Within r²SCAN+rVV10 and r²SCAN, BaAg2SnSe2S2 (space group C2, No. 5) is found to have a wavenumber ν̃ of the most intense IR line of 227 cm^-1, an IR intensity of the most intense mode of 374 km/mol, a combined IR intensity of all vibrational modes of 1597 km/mol and a highest polar LO phonon frequency of 365 cm^-1. Within r²SCAN, the Pd 3d core level of Pd2Sn (space group Pnma) (reference: palladium, in space group 225) is found to have a binding energy with respect to EF of 336.36 eV, a XPS binding energy shift of 1.28 eV, an initial-state shift of 0.57 eV and a final-state relaxation component of ΔBE of 0.71 eV. PdBr2 (space group C2/c, No. 15) was studied in r²SCAN+rVV10, where its mean atomic volume equals 26.8 Å³/atom. In the lab, it shows a volume of 27.39 Å³/atom (diffraction). Pd3Bi2S2 (space group I2_13, No. 199) was studied in PBEsol+SOC, where its plasma energy ħω_p equals 2.7 eV, its root mean square electron velocity on the Fermi surface equals 0.46 ×10⁶ m/s, its N(EF) for both spins equals 0.27 per eV per atom, its λe-ph equals 0.40, its electron-phonon coupling parameter for transport equals 0.40 and its phonon energy at 50% of the integrated transport EPC strength λtr equals 7.5 meV. N-type conduction in hexagonal BaTiSe3 was studied in HSE06+SOC, where its 600 K Seebeck coefficient when doped to 1e+18 carriers per cubic centimeter equals -34 uV/K, its 600 K Seebeck coefficient when doped to 1e+19 carriers per cubic centimeter equals -42 uV/K, its 600 K Seebeck coefficient when doped to 1e+20 carriers per cubic centimeter equals -95 uV/K and its 600 K Seebeck coefficient when doped to 1e+21 carriers per cubic centimeter equals -49 uV/K. CuGaTeS (space group Cc, No. 9) was studied in r²SCAN+SOC (remark: The undoped crystal's own electrons and holes change the coefficient by 10 μV/K or more up to 10¹⁸ per cm³ at 900 K, and the second set's often at heavier doping and lower temperature too. Those values hang on the gap, and on giving electrons and holes the same relaxation time. r2SCAN usually makes a gap too narrow. HSE06 gives these bands a gap of 1.55 eV), where its intrinsic electrical conductivity divided by the relaxation time at 600 K equals 0.00053 ×10¹⁸ per Ω m s and its intrinsic electrical conductivity divided by the relaxation time at 900 K equals 0.019 ×10¹⁸ per Ω m s. Within HSE06+SOC, free holes in CsNb(PO4)2 (space group C2/m, No. 12) (remark: The holes are so heavy that they may hop rather than move in bands, which the calculation assumes) is found to have a 900 K Seebeck coefficient when doped to 1e+18 carriers per cubic centimeter of 827 uV/K, a 900 K Seebeck coefficient when doped to 1e+19 carriers per cubic centimeter of 629 uV/K, a 900 K Seebeck coefficient when doped to 1e+20 carriers per cubic centimeter of 430 uV/K and a 900 K Seebeck coefficient when doped to 1e+21 carriers per cubic centimeter of 235 uV/K. Within PBEsol+SOC, LaPtSi2 (space group Cmcm, No. 63) is found to have a ħω_ph at 50% of cumulative ρ(77 K) of 14 meV.